Calculated properties

When N₃H₁₂NaLiAl₇SnF₃₀ in P1, no. 1 (start: r²SCAN) is calculated with G0W0@r2SCAN, the least direct gap by G0W0 from r2SCAN is 10.45 eV and the excess of the least direct gap over the band gap by G0W0 from r2SCAN is 0.00 eV.
When TiGeNOF₉ in P2₁2₁2₁, no. 19 (start: r²SCAN) is calculated with G0W0@r2SCAN, the least direct gap by G0W0 from r2SCAN is 7.68 eV and the excess of the least direct gap over the band gap by G0W0 from r2SCAN is 0.01 eV.
We ran G0W0@r2SCAN on Sr₄Sb₂O₉ in P321, no. 150 and found that its least direct gap by G0W0 from r2SCAN is 5.68 eV and its excess of the least direct gap over the band gap by G0W0 from r2SCAN is 0.03 eV.
We ran G0W0@r2SCAN on SbAsS3 in P21/c (start: r²SCAN) and found that its least direct gap by G0W0 from r2SCAN is 3.18 eV and its excess of the least direct gap over the band gap by G0W0 from r2SCAN is 0.16 eV.
We ran G0W0@r2SCAN on HgZnO2 in R-3m and found that its least direct gap by G0W0 from r2SCAN is 2.35 eV and its excess of the least direct gap over the band gap by G0W0 from r2SCAN is 0.08 eV.
We ran G0W0@r2SCAN on HgYbCl₂ in P-3m1, no. 164 (start: r²SCAN) and found that its least direct gap by G0W0 from r2SCAN is 1.32 eV and its excess of the least direct gap over the band gap by G0W0 from r2SCAN is 0.00 eV.
We ran G0W0@r2SCAN on CaB₂O₄ in P2₁/c, no. 14 (start: r²SCAN) and found that its least direct gap by G0W0 from r2SCAN is 9.97 eV and its excess of the least direct gap over the band gap by G0W0 from r2SCAN is 0.00 eV.
When AgSbS₂ in R-3m, no. 166 is calculated with G0W0@r2SCAN, the least direct gap by G0W0 from r2SCAN is 1.30 eV and the excess of the least direct gap over the band gap by G0W0 from r2SCAN is 0.83 eV. When AgSbS2 (miargyrite, monoclinic, Cc) is measured, the band gap is 1.72 eV (powder, diffuse reflectance spectroscopy).
We ran G0W0@r2SCAN on CsRbAg₂N₂O₆F₂ in P-6m2, no. 187 and found that its least direct gap by G0W0 from r2SCAN is 5.37 eV and its excess of the least direct gap over the band gap by G0W0 from r2SCAN is 0.45 eV.
We ran G0W0@r2SCAN on RbTlI2Br2 in C2/c and found that its least direct gap by G0W0 from r2SCAN is 3.45 eV and its excess of the least direct gap over the band gap by G0W0 from r2SCAN is 0.00 eV.
When Rh(NO3)3 in R-3c is calculated with G0W0@r2SCAN, the least direct gap by G0W0 from r2SCAN is 3.95 eV and the excess of the least direct gap over the band gap by G0W0 from r2SCAN is 0.00 eV.
When YbBeCl4 in Pnna (start: r²SCAN) is calculated with G0W0@r2SCAN, the least direct gap by G0W0 from r2SCAN is 3.20 eV and the excess of the least direct gap over the band gap by G0W0 from r2SCAN is 0.03 eV.
When Zr₂Na₃ClO₆ in Cm, no. 8 (start: r²SCAN) is calculated with G0W0@r2SCAN, the least direct gap by G0W0 from r2SCAN is 5.66 eV and the excess of the least direct gap over the band gap by G0W0 from r2SCAN is 0.04 eV.